Simulation summary

Calculations on Mg2RuGa (P63/mmc) with HSE06 yield a density of states within about 0.2 eV of the Fermi level of 0.348 states/eV per atom.
With HSE06, we obtain for CrFeH (Pmma) (-0.75% equibiaxial strain in (100)) a theoretical band gap of 0.00 eV.
Calculations on Pd2Si3 (P63/mmc) with PBEsol yield a volume of 15.6 Å³ per atom.
Calculations on CuAg4Zn4 (I4/mmm) with LDA yield a volume of 14.0 Å³ per atom.
Calculations on Mg2CdCo4O7 (R3m) with r2SCAN (remark: doubtful: the average over energy may be far from the value at the Fermi level itself, and can even change the other way) yield a density of states within about 0.4 eV of the Fermi level of 0.506 states/eV per atom and a spin polarisation near the Fermi level of -73.79 %.
With HSE06, we obtain for Mg2Zn6S5Se3 (P3m1) a theoretical band gap of 2.70 eV.
With rev-vdW-DF2, we obtain for orthorhombic SiS2 (Ibam) (-1.5% biaxial strain in the (010) plane) a median energy of the optical transitions of 6.979 eV, an energy relative to the unstrained cell of 2.290 meV/atom and a mean in-plane stress, positive in tension of -0.958 GPa.
Calculations on CsRb3Pb2Sb4 (Amm2) with SCAN (remark: doubtful: it includes the strain energy of another functional's geometry) yield an energy of formation of -0.36 eV per atom.
With LDA, we obtain for Mn2Ir4GaAl (P4/mmm) a longitudinal speed of sound in a polycrystal of 5.184 km/s, a transverse speed of sound in a polycrystal of 2.620 km/s and an elastic Debye temperature of 370.1 K.
With HSE06, we obtain for Cu2PbS2Te (Imm2) (1.5 GPa) a theoretical band gap of 0.00 eV.
With r2SCAN, we obtain for a two-dimensional crystal of SnZnSe2 (isotropic in-plane strain of +3.6%) (remark: doubtful) an ionization potential of 5.69 eV.
Calculations on Ga3Al2P4Sb (R3m) with LAK yield an energy of formation of -0.52 eV per atom.
With PBEsol, we obtain for Ba2Ga3Al4Ge (P-4m2) (+4.5% biaxial strain in the (001) plane) a volume of 23.3 Å³ per atom.
Calculations on C8O4S2 (Pnnm) with r2SCAN+D3(BJ) yield a theoretical band gap of 1.54 eV.
With r2SCAN, we obtain for RbSbV2O6 (I-42m) a volume of 11.4 Å³ per atom.
With r2SCAN, we obtain for Ta3MnFe2 (P4/mmm) a bulk modulus of 222 GPa.
Calculations on Y2ScCu9 (R-3m) with r2SCAN yield a density of 7.245 g/cm³, a mean distance to the nearest neighbour of 2.583 Å, a lattice constant a of 5.031 Å, a lattice constant c of 24.93 Å and a mean distance from the Cu site to its first shell of neighbours of 2.516 Å.
Calculations on Rh5CuAl6 (Cmmm) with r2SCAN+rVV10 yield an energy of formation of -0.98 eV per atom.
With HSE06, we obtain for ZnWN2 (P63/mmc) a theoretical smallest direct gap of 2.371 eV, a hole mass (harmonic mean over directions) of 0.560 m_e, a shear modulus (Hill average) of 135.9 GPa, a Young's modulus (Hill average) of 353.9 GPa, an elastic constant C11 of 606.3 GPa and an elastic constant C12 of 213.5 GPa.
Calculations on HfSn3S6Se2 (P3m1) (-3% equibiaxial strain in (10-10)) with r2SCAN+D3(BJ) yield a volume of 22.5 Å³ per atom.
With vdW-DF2, we obtain for Ni3Pd3InSn (Pm) (-1% equibiaxial strain in (010)) a theoretical band gap of 0.00 eV.
Calculations on Hf2Zr5C3N4 (R3m) (at 8 GPa) with r2SCAN yield a theoretical band gap of 0.00 eV.
Calculations on AgNiS2 (P63/mmc) (+2.25% equibiaxial strain in (0001)) with PET-OMat-S (machine-learned potential) yield a volume of 18.5 Å³ per atom.
With PBEsol+SOC, we obtain for Lu3Co2Zn (P4/mmm) (on the lattice of Y3Co2Zn) a theoretical band gap of 0.00 eV.
Calculations on MnGeSb2O8 (Cmmm) with HSE06 (remark: not the ground state) yield a net moment of 0.42 μB per atom.
With LDA, we obtain for Rb3ClBr2 (P-3m1) a volume of 35.6 Å³ per atom.
With PBEsol+SOC, we obtain for TiFePd2 (I4/mmm) a density of states within about 0.2 eV of the Fermi level of 0.738 states/eV per atom, a largest spin moment on one atom of 2.619 μB and a largest orbital moment on one atom, in size of 0.077 μB.
Calculations on ZnSn4Se5 (R-3m) with r2SCAN yield a density of 6.093 g/cm³, a mean distance to the nearest neighbour of 2.921 Å, a lattice constant a of 4.160 Å, a lattice constant c of 51.01 Å and a mean distance from the Zn site to its 6 nearest neighbours of 2.771 Å.
Calculations on InGa3BP5 (R3m) (-2.25% equibiaxial strain in (11-20)) with PBEsol (remark: doubtful: the gap is so narrow that the bands may be crossed or inverted) yield a theoretical band gap of 0.07 eV.
With PBEsol, we obtain for Cr2Ir2Co2GaSi (P-4m2) a bulk modulus of 247 GPa.
Calculations on orthorhombic perovskite MgTiO3 (Pnma) with SG4 yield an elastic Debye temperature of 808.2 K. When MgTiO3 (R-3) is measured, the Debye temperature is 687 K (from elastic constants, from the density and sound velocities measured by Liebermann).
With HSE06, we obtain for Li4Tl2Al2Se3S5 (P1) a theoretical band gap of 2.72 eV.